DFT results

formula, symmetry, method, result
Cs2PtI4, P4/mmm, r2SCAN+rVV10, formation energy per atom -1.07 eV/atom
HfFe2Si2, I4/mmm, DFT (r2SCAN), formation energy per atom -0.50 eV/atom
CaGaC3, P6/mmm, DFT (r2SCAN), volume 13.9 Å³/atom
clinopyroxene CaZnGe2O6, -, "a hybrid's calculation of manganese's light (HSE06 ΔSCF on r2SCAN+U's structure, scaled to measurement)", Eem(Mn²⁺) 1.85 eV